DFT-LDA gives rock-salt KCl in Fm-3m (at 8 GPa) (remark: without LO-TO splitting) a maximum zone-center phonon frequency (no LO-TO splitting) of 243 cm⁻¹. Measurements on KCl (Fm-3m) at ambient pressure find a highest zone-centre phonon of 145.4 cm⁻¹.
DFT (PBEsol) predicts that GaAlPSb in P3m1 (remark: without LO-TO splitting) has a maximum zone-center phonon frequency (no LO-TO splitting) of 379 cm⁻¹.
r2SCAN meta-GGA predicts that AlB2-type HfB2 in P6/mmm (remark: without LO-TO splitting) has a maximum zone-center phonon frequency (no LO-TO splitting) of 814 cm⁻¹.
PBE+D4 predicts that hcp Cd in P63/mmc (at 2 GPa) (remark: without LO-TO splitting) has a maximum zone-center phonon frequency (no LO-TO splitting) of 130 cm⁻¹.
DFT (PBEsol) predicts that C15 NaPt₂ (remark: without LO-TO splitting) has a maximum zone-center phonon frequency (no LO-TO splitting) of 247 cm⁻¹.
DFT (PBEsol) predicts that antifluorite potassium selenide (remark: without LO-TO splitting) has a maximum zone-center phonon frequency (no LO-TO splitting) of 122 cm⁻¹.
PET-OMAD-S (machine-learned potential) gives Mg2Si in Fm-3m (remark: without LO-TO splitting) a maximum zone-center phonon frequency (no LO-TO splitting) of 279 cm⁻¹. Measurements on it find a highest zone-centre phonon of 267 cm⁻¹ (at 300 K).
MACE-MPA-0 (machine-learned potential) gives NaCl-type scandium monosulfide (remark: without LO-TO splitting) a maximum zone-center phonon frequency (no LO-TO splitting) of 283 cm⁻¹.
GFN1-xTB (tight binding) predicts that zinc-blende AlP in F-43m (-0.8% biaxial strain in the (110) plane) (remark: without LO-TO splitting) has a maximum zone-center phonon frequency (no LO-TO splitting) of 380 cm⁻¹. As measured, unstrained AlP (zincblende, F-43m) has a zone-centre TO phonon of 54.62 meV (300 K).
DFT (PBEsol) predicts that FeSi-type OsSi in P213 (remark: without LO-TO splitting) has a maximum zone-center phonon frequency (no LO-TO splitting) of 478 cm⁻¹.
DFT (PBEsol) predicts that CdZn3O4 in Cm (remark: without LO-TO splitting) has a maximum zone-center phonon frequency (no LO-TO splitting) of 530 cm⁻¹.
DFT-LDA predicts that CaF2-type nickel disilicide (remark: without LO-TO splitting) has a maximum zone-center phonon frequency (no LO-TO splitting) of 334 cm⁻¹.
DFT-LDA gives AgMgPdSn in F-43m (remark: without LO-TO splitting) a maximum zone-center phonon frequency (no LO-TO splitting) of 227 cm⁻¹.
DFT-LDA gives YInN₂ in P-4m2 (remark: without LO-TO splitting) a maximum zone-center phonon frequency (no LO-TO splitting) of 576 cm⁻¹.
PET-OMat-S (machine-learned potential) predicts that ZrWC₂ in P-6m2 (remark: without LO-TO splitting) has a maximum zone-center phonon frequency (no LO-TO splitting) of 728 cm⁻¹.
DFT (PBEsol) predicts that Ni₃O₂ in R-3m (remark: without LO-TO splitting) has a maximum zone-center phonon frequency (no LO-TO splitting) of 697 cm⁻¹.
AM05 gives c-boron arsenide (remark: without LO-TO splitting) a maximum zone-center phonon frequency (no LO-TO splitting) of 694 cm⁻¹. In the lab, it shows a highest zone-centre phonon of 698 cm⁻¹ (zinc blende, single crystal, 294 K, Raman spectroscopy).
DFT (PBEsol) gives Co2P in Fm-3m (remark: without LO-TO splitting) a maximum zone-center phonon frequency (no LO-TO splitting) of 421 cm⁻¹.
r2SCAN meta-GGA predicts that lutetium in P6₃/mmc (remark: without LO-TO splitting) has a maximum zone-center phonon frequency (no LO-TO splitting) of 128 cm⁻¹.
DFT (PBEsol) gives TaRhCoAl in P4mm (remark: without LO-TO splitting) a maximum zone-center phonon frequency (no LO-TO splitting) of 342 cm⁻¹.
PET-OMAD-S (machine-learned potential) gives rock-salt TaC in Fm-3m (at 2.5 GPa) (remark: without LO-TO splitting) a maximum zone-center phonon frequency (no LO-TO splitting) of 572 cm⁻¹.
DFT (PBEsol) gives NiCu₂Hg in P4/mmm (remark: without LO-TO splitting) a maximum zone-center phonon frequency (no LO-TO splitting) of 224 cm⁻¹.
DFT (PBEsol) predicts that HfNiSi in F-43m (remark: without LO-TO splitting) has a maximum zone-center phonon frequency (no LO-TO splitting) of 311 cm⁻¹.
DFT (PBEsol) predicts that TiCuAl in I4mm (remark: without LO-TO splitting) has a maximum zone-center phonon frequency (no LO-TO splitting) of 305 cm⁻¹.
DFT (PBEsol) gives zinc blende ZnS in F-43m ((001) biaxial strain, ε = +1.2%) (remark: without LO-TO splitting) a maximum zone-center phonon frequency (no LO-TO splitting) of 277 cm⁻¹. Experiment gives unstrained ZnS (F-43m) a highest zone-centre phonon of 277.5 cm⁻¹ (16 K, Raman scattering).
DFT (PBEsol) gives 3R-LaCuO₂ (remark: without LO-TO splitting) a maximum zone-center phonon frequency (no LO-TO splitting) of 648 cm⁻¹. When it is measured, the highest zone-centre phonon is 652 cm⁻¹ (3-layer polytype, powder, Raman).
DFT (PBEsol) predicts that ScInGaN₃ in P3m1 (remark: without LO-TO splitting) has a maximum zone-center phonon frequency (no LO-TO splitting) of 617 cm⁻¹.
DFT (PBEsol) predicts that PdRuGe in F-43m (remark: without LO-TO splitting) has a maximum zone-center phonon frequency (no LO-TO splitting) of 256 cm⁻¹.
GFN1-xTB (tight binding) gives Al4P3As in R3m (remark: without LO-TO splitting) a maximum zone-center phonon frequency (no LO-TO splitting) of 423 cm⁻¹.
MACE-MPA-0 (machine-learned potential) gives TiSiC₂ in R3m (remark: without LO-TO splitting) a maximum zone-center phonon frequency (no LO-TO splitting) of 615 cm⁻¹.
DFT (PBEsol) gives GaAl₂NAs₂ in I-4m2 (remark: without LO-TO splitting) a maximum zone-center phonon frequency (no LO-TO splitting) of 461 cm⁻¹.
PET-OMat-S (machine-learned potential) predicts that w-boron nitride in P6₃mc ((10-10) biaxial strain, ε = -2%) (remark: without LO-TO splitting) has a maximum zone-center phonon frequency (no LO-TO splitting) of 1131 cm⁻¹. Measurements on unstrained BN (hexagonal layered (h-BN), P63/mmc) find a highest zone-centre phonon of 1365 cm⁻¹ (powder, Raman spectroscopy).